DFT results

We ran DFT-r2SCAN on Al$_{6}$C$_{3}$N$_{2}$ (R$\bar{3}$m, #166) and found that its formation energy from the elements is -0.67 eV per atom. When Zr$_{3}$N$_{4}$ (R$\bar{3}$m, #166) is calculated with PET-OMat-S (machine-learned potential), the E − E(I$\bar{4}$3d) is -2.26 meV atom⁻¹. When MnBa$_{2}$P$_{2}$O$_{8}$ (C2/m, #12) (+0.8% biaxial strain in the (001) plane) is calculated with DFT-HSE06, the volume is 16.7 A^3/atom. Measurements on unstrained MnBa2P2O8 (P21/c) find a volume of 14.89 Å³/atom (diffraction). We ran r2SCAN+D3(BJ) on HfTiSnS6 (#148) and found that its theoretical min. direct gap is 1.012 eV. We ran PBEsol+SOC on NiRu$_{7}$W$_{2}$ (P3m1, #156) and found that its electronic density of states near the Fermi level (within about 0.2 eV) is 0.907 states/eV per atom. When Ag$_{2}$Sc$_{3}$Si$_{4}$ (C2/m, #12) is calculated with SevenNet-l3i5 (machine-learned potential), the G$_{H}$ is 29.43 GPa, the E$_{Hill}$ is 79.77 GPa, the Voigt-Reuss-Hill Poisson ratio ν$_{VRH}$ is 0.355, the longitudinal sound velocity v$_{l}$ (polycrystalline) is 5.220 km s⁻¹, the aggregate shear-wave velocity V$_{S}$ is 2.473 km s⁻¹ and the Debye temperature from elastic constants is 317.6 K. We ran DFT-r2SCAN on CdMg$_{4}$Se$_{2}$Te$_{3}$ (R3m, #160) and found that its theoretical min. direct gap is 1.816 eV. We ran rev-vdW-DF2 on Bi$_{2}$Te$_{3}$ (C2/m, #12) (remark: doubtful: it relaxed to a cell whose proportions differ from the given one's by over 8%) and found that its formation energy from the elements is -0.21 eV per atom. As measured, Bi2Te3 (R-3m) has a formation enthalpy of -79.21 kJ/mol (powder, 298 K, EMF of concentration cells).